Computed values

formula, symmetry, system, expt., method, remark, volume [Å³/atom]
Ni4MgS6, R-3, -0.5% uniaxial strain along [0001], -, PBEsol, -, 14
NiRuGe2, Pmn21, -, -, r2SCAN, -, 14
Ta4HfC2N3, R3m, at 8 GPa, -, TPSS, -, 11
willemite-II Si3N4, -, -1.5% uniaxial strain along [001], "unstrained Si3N4 (P63/m): volume 10.39 Å³/atom (200 K, diffraction)", MACE-MPA-0 (machine-learned potential), -, 10
ordered Zn0.5Cd0.5S0.5Se0.5, R3m, -, -, PBEsol, -, 24
Ta2Nb2As4SbP3, Cm, -0.5% biaxial strain in the (010) plane, -, PBEsol, -, 17
W2GaCuO8, P2, -2.4% uniaxial strain along [001], -, PBEsol, -, 11
Al4Se3S, P3m1, -, -, LDA, -, 23
GeSi2, P3m1, -0.8% biaxial strain in the (11-20) plane, -, PBEsol, -, 21
ordered Hf0.5Zr0.5N, P-6m2, -3.6% biaxial strain in the (0001) plane, -, PBE, -, 11
B6N5P, Cm, +2% biaxial strain in the (010) plane, -, r2SCAN, -, 7
W2Mo, P-3m1, -, -, PET-MAD-S 1.6 (machine-learned potential), -, 16
Ba2Si3Ge, Imm2, +1.5% uniaxial strain along [010], -, optB88-vdW, -, 27
ordered Sc0.5Al0.5N, P4/mmm, -, -, PBE, -, 10
ordered W0.25Mo0.75N, P-3m1, -1% uniaxial strain along [1-100], -, PET-MAD-S 1.6 (machine-learned potential), -, 10
ordered WS0.25Se1.5Te0.25, Cm, -2.25% biaxial strain in the (100) plane, -, PET-OMat-S+D3(BJ) (machine-learned potential), -, 20
Cu4InGa3O8, C2/m, -1.6% biaxial strain in the (001) plane, -, LDA, -, 11
FeCo, Pm-3m, -, volume 11.66 Å³/atom (diffraction), PBEsol, "doubtful: the cells may differ in a second way, such as a distortion that only some of them made, so their differences needn't come from the stated change", 11
ordered Sn0.5Ge0.5, R3m, -, -, GFN1-xTB (tight binding), -, 29
ordered Mg0.5Zn0.5Se, R3m, -, -, PET-MAD-S 1.6 (machine-learned potential), -, 24
Rh2O3(II)-type In2O3, -, -, In2O3 (R-3c): volume 12.61 Å³/atom (diffraction), PBE, -, 13
trigonal SbI3, -, -, volume 42.20 Å³/atom (diffraction), PET-MAD-S 1.6+D3(BJ) (machine-learned potential), -, 41
InPS4, I-4, -, volume 23.87 Å³/atom (diffraction), MACE-MPA-0 (machine-learned potential), -, 25
Sn3Mo3C4Ge2, P3m1, -, -, rev-vdW-DF2, -, 17
Nb2MoHf2N5, I4mm, -, -, PBE, -, 11
pyrochlore Ti2La2O7, -, +3% biaxial strain in the (110) plane, unstrained Ti2La2O7 (P21): volume 12.65 Å³/atom (diffraction), r2SCAN, -, 13
ordered In0.2Ga0.4Al0.4Sb, Imm2, +1% biaxial strain in the (100) plane, -, PBE+D3(BJ), -, 31
full-Heusler NbFe2Al, Fm-3m, -, -, PBEsol, -, 12
Ga2NP, R3m, -, -, PBE, -, 16
HfTi4Se10, P-3m1, -1.2% biaxial strain in the (0001) plane, -, optB88-vdW, -, 23
ordered LiTa0.5Nb0.5O3, R3, +2% uniaxial strain along [0001], -, PBE, -, 11
CsCl-type RuAl, -, -, volume 13.39 Å³/atom (diffraction), RPBE, -, 14